First-principles data

We ran DD-r2SCANH with spin-orbit coupling on BaCeCl3F3 (space group P-6) and found that its calculated bandgap is 2.79 eV.

We ran r2SCAN meta-GGA on intermetallic LiPtAuIn₄ (space group P4/mmm, #123) and found that its calculated bandgap is 0.00 eV.

When ZnP5S3 (space group P-1) is calculated with HSE06 hybrid DFT, the calculated bandgap is 1.64 eV.

When PdAsP (phase not stated) is measured, the band gap is 0.45 eV. We ran HSE06 hybrid DFT on PdAsP (space group Cc, #9) and found that its calculated bandgap is 1.02 eV.

Experimentally, B2S3 (phase not stated) has a band gap of 3.7 eV. When B2S3 (space group P-6c2) is calculated with HSE06 hybrid DFT, the calculated bandgap is 2.77 eV.

When intermetallic RbPbBi (space group Imm2, #44) is calculated with HSE06 hybrid DFT, the calculated bandgap is 0.00 eV.

When magnesium rhodium arsenide (MgRhAs) (space group F4̄3m, #216) is calculated with r2SCAN meta-GGA, the calculated bandgap is 0.00 eV.

We ran r2SCAN+rVV10 on Si₂N₂ICl (space group Pc, #7) and found that its calculated bandgap is 4.33 eV.

We ran HSE06 hybrid DFT on Zn₄CaSe₄S (space group Imm2, #44) and found that its calculated bandgap is 2.35 eV.

As measured, As2Se3 (P21/c) has an optical gap of 2.0 eV (monoclinic, single crystal, 10 K, direct-transition fit to absorption edge). When α-As₂Se₃ is calculated with r2SCAN+rVV10, the calculated bandgap is 1.50 eV.

We ran r2SCAN+rVV10 on Ca2PCl (space group R-3m) and found that its calculated bandgap is 1.71 eV.

In experiments on BaCu3InS4 (Ama2), the band gap is 2.02 eV (UV-vis diffuse reflectance). When barium copper indium sulfide (BaCu₃InS₄) (space group Ama2, #40) is calculated with HSE06 hybrid DFT, the calculated bandgap is 2.01 eV.